Simulation summary

| Compound | Symmetry | experimental value | Functional | Bulk modulus [GPa] |
|---|---|---|---|---|
| HfSnO3 | R-3, no. 148 | - | r2SCAN+rVV10 | 41 |
| ordered MgSe0.2S0.8 | I4/mmm, no. 139 | - | r2SCAN | 76 |
| SrTi2O5 | Cmcm, no. 63 | - | r2SCAN | 148 |
| beta-In2S3 | - | bulk modulus 63 GPa (powder, high-pressure X-ray diffraction) | r2SCAN | 57 |